1. tetragonal Co3 Ni1 Sc4 [P4/mmm, tetragonal]: r2SCAN meta-GGA volume 15.6 Å³ per atom
2. tetragonal Ba2 Cr1 F1 O3 [P4/nmm, tetragonal]: r2SCAN+U volume 15.5 Å³ per atom
3. FeCoIr2 [I4/mmm]: r2SCAN meta-GGA volume 12.9 Å³ per atom
4. CaCuMgF6 [P-31c]: r2SCAN meta-GGA volume 12.7 Å³ per atom
5. trigonal Ba2 Ca1 Po3 [P-3m1, trigonal]: r2SCAN+rVV10 volume 41.7 Å³ per atom
6. triclinic C13H10BrN3O3 [P-1, triclinic]: r2SCAN+rVV10 volume 9.8 Å³ per atom
7. Tb2ErIn3Te6 [C2/m]: r2SCAN+rVV10 volume 33.1 Å³ per atom
8. orthorhombic Co1 Nb2 S4 [Pnnm, orthorhombic]: r2SCAN meta-GGA volume 16.7 Å³ per atom
9. monoclinic As4 Ni3 Pd1 Ti2 Zr1 [Pm, monoclinic]: r2SCAN meta-GGA volume 15.6 Å³ per atom
10. ZrPdPtIn [F-43m]: r2SCAN meta-GGA volume 17.9 Å³ per atom
11. hexagonal Au1 Ge1 La1 [P63mc, hexagonal]: r2SCAN meta-GGA volume 23.9 Å³ per atom [measured: volume = 23.45 Å³/atom (diffraction)]
12. monoclinic Ta1 Te6 V2 [C2/m, monoclinic]: r2SCAN+rVV10 volume 27.5 Å³ per atom
13. monoclinic Rb1 Sb1 [P21/c, monoclinic]: r2SCAN+rVV10 volume 41.4 Å³ per atom [measured: volume = 41.24 Å³/atom (293 K, diffraction)]
14. monoclinic As1 Fe2 I8 [Cm, monoclinic]: r2SCAN+U+rVV10 volume 38.3 Å³ per atom
15. monoclinic Rh1 Sc3 Zr1 [C2/m, monoclinic]: r2SCAN meta-GGA volume 21.1 Å³ per atom
16. hexagonal Al3 Ca3 Ge2 Zn1 [P-62m, hexagonal]: r2SCAN meta-GGA volume 20.8 Å³ per atom
17. tetragonal Co1 Ga3 Ru2 [P4/mmm, tetragonal]: r2SCAN meta-GGA volume 12.9 Å³ per atom
18. monoclinic Fe1 O8 P2 Sn1 [P21/m, monoclinic]: r2SCAN+U volume 12.1 Å³ per atom
19. tetragonal Cu1 F1 Ge1 La1 [P4/nmm, tetragonal]: r2SCAN meta-GGA volume 17.7 Å³ per atom
20. monoclinic Cu11 Y1 Zn1 [C2/m, monoclinic]: r2SCAN meta-GGA volume 13.1 Å³ per atom
21. OsBeSi [I4mm]: r2SCAN meta-GGA volume 11.3 Å³ per atom
22. tetragonal Au4 Ga3 La2 Si1 [P-4m2, tetragonal]: r2SCAN meta-GGA volume 20.6 Å³ per atom
23. RbCeCo2Cl8 [R-3]: r2SCAN+U+rVV10 volume 27.3 Å³ per atom
24. orthorhombic Fe1 Pd8 Zn2 [Immm, orthorhombic]: r2SCAN meta-GGA volume 14.8 Å³ per atom
25. NiIr2Pd [R-3m]: r2SCAN meta-GGA volume 13.6 Å³ per atom
26. hexagonal B6 La2 Rh9 [P6/mmm, hexagonal]: r2SCAN meta-GGA volume 13.9 Å³ per atom
27. orthorhombic F3 K1 Mo1 O2 [Imma, orthorhombic]: r2SCAN meta-GGA volume 15.9 Å³ per atom
28. tetragonal Bi1 H1 Na2 Sr1 [P4/mmm, tetragonal]: r2SCAN+rVV10 volume 24.4 Å³ per atom
29. monoclinic CdSeO4·H2O [P21/c, monoclinic]: r2SCAN meta-GGA volume 11.6 Å³ per atom [measured: volume = 11.59 Å³/atom (diffraction)]
30. tetragonal Ir1 Rh3 Zn2 [P4/mmm, tetragonal]: r2SCAN meta-GGA volume 13.6 Å³ per atom
31. tetragonal As2 Mn2 Ra1 [I4/mmm, tetragonal]: r2SCAN+rVV10 volume 23.9 Å³ per atom
32. Y2Pd6P [Fm-3m]: r2SCAN meta-GGA volume 17.5 Å³ per atom